Formula; Symmetry; System; observed; Method; Mean atomic volume [Å3/atom]
LiMnSnO4; Imma; -; -; PBE+U; 12.0
tetragonal VTaO₅; I4mm, tetragonal; under 2 GPa; VTaO5 (Pnma) at ambient pressure: volume = 16.19 Å³/atom (diffraction); PBEsol; 16.8
monoclinic AlGaInSb₃; Cm, monoclinic; -; -; SevenNet-0 (machine-learned potential); 32.2
K2NiF4-type SnSr₂O₄; I4/mmm, tetragonal; biaxially strained by +2% in the (001) plane; -; CHGNet 0.3.0 (machine-learned potential); 15.8